Calculated properties

According to r2SCAN, orthorhombic Ta₃MoNi₂ (No. 42) has a cell volume per atom of 15.1 Å^3/atom.
According to r2SCAN, Pr2Ru3Ge5 (P4/mnc) has a cell volume per atom of 18.2 Å^3/atom. Experimentally, it has a volume of 17.77 Å³/atom (298 K, diffraction).
According to r²SCAN+rVV10, CsRbS4 (I-42d) has a cell volume per atom of 33.3 Å^3/atom.
At the r²SCAN+rVV10 level, monoclinic SbP₆ (No. 12) shows a cell volume per atom of 21.6 Å^3/atom.